DFT results

Task: estimate the HSE06@PBE result for the GaAlAsP (010) surface in Cm (5.9 Å film).
Answer: computed band gap E_g 1.08 eV

Task: estimate the MS2 result for Cs₄BaNa₇ in P3̄m1.
Answer: computed band gap E_g 0.00 eV

Q: What does GGA-PBE give for Ba2TiZrO6 in P4/mmm?
A: The computed band gap E_g is 2.29 eV.
In experiments on Ba2TiZrO6 (alloy, Pm-3m), the band gap is 3.3 eV (diffuse reflectance).

Task: estimate the GLLB-SC result for InGaN₂ in Pmn2₁.
Answer: computed band gap E_g 1.02 eV
As measured, In0.5Ga0.5N (alloy, wurtzite, P63mc) has a band gap of 1.75 eV (film, 295 K, optical absorption).

Q: What does DFT-LDA give for a sheet of ZrSnS₂Se₂ in Pm (2 layers)?
A: The computed band gap E_g is 0.00 eV.

Q: What does HSE give for a sheet of CuGaBr₄ in P2/m (2 layers)?
A: The computed band gap E_g is 1.63 eV.

Q: What does HSE06@PBE give for the SnSiO₄ (100) surface in P4̄2₁m (9.1 Å film)?
A: The computed band gap E_g is 3.59 eV.

Q: What does DFT-LDA give for 4Hb-TaSe2 in P63/mmc?
A: The computed band gap E_g is 0.00 eV.
When TaSe2 (phase not stated) is measured, the band gap is 0 eV (a metal, no gap).

Q: What does GGA-PBEsol give for the (010) surface of AuCu4Al5 in Cm (4.1 Å film)?
A: The computed band gap E_g is 0.00 eV.

Task: estimate the GGA-PBEsol result for the TiAl₄ (112̄0) surface in R3̄m (7.3 Å film).
Answer: computed band gap E_g 0.00 eV

Q: What does DFT-LDA give for the ZrTiSi₄ (010) surface in Amm2 (3.6 Å film)?
A: The computed band gap E_g is 0.00 eV.

Task: estimate the HSE06@PBE result for TaNb₃N₄O₄ in P1.
Answer: computed band gap E_g 3.09 eV